r2SCAN+U gives LuCu3CrTc3O12 (#148) a volume per atom of 10.4 Å³/atom.
r2SCAN+rVV10 predicts that InGeSb (#31) has a crystal density of 5.64 g cm⁻³, a ΔE vs. competing phases of 82 meV per atom, a cohesive energy Ec of 3.22 eV/atom and a N(EF) of 0.01 per eV per atom.
DFT-r2SCAN gives La3Sn (#223) (remark: the magnetic order is undecided) a magnetic moment per atom of 0.29 Bohr magnetons per atom.
DFT-r2SCAN predicts that CuPdO2 (Pmmm) has a volume per atom of 11.7 Å³/atom.
r2SCAN+U predicts that HfMoO4 (#14) has a crystal density of 7.83 g cm⁻³ and a ΔE vs. competing phases of 44 meV per atom.
Experimentally, ScAlCO (R-3m) has a volume of 11.55 Å³/atom (293 K, diffraction). DFT-r2SCAN gives ScAlCO (#186) a volume per atom of 11.6 Å³/atom.
r2SCAN+U predicts that Ba3Mn2O8 (barium manganate(V)) (#166) has an incompressibility of 79 GPa.
r2SCAN+rVV10 predicts that WZn3As4 (#2) has a crystal density of 7.36 g cm⁻³, a ΔE vs. competing phases of 111 meV per atom, a cohesive energy Ec of 3.27 eV/atom and a N(EF) of 0.20 per eV per atom.
DFT-r2SCAN gives InPaO4 (#13) a high-frequency dielectric constant ε∞ (r2SCAN) of 5.15.
DFT-r2SCAN predicts that the (110) surface plane of Rb2SiP2 (#72) has a surface energy γ of 0.21 J/m^2.
DFT-r2SCAN gives KCuMoO4(OH) (#62) a maximum magnetic moment on an individual atom of 0.65 μB, a Js of 0.00 T and an energy by which FM order is favored over the best competing order of -22 meV per magnetic atom.
DFT-r2SCAN gives TiIr2O6 (#136) a computed band gap of 0.00 eV.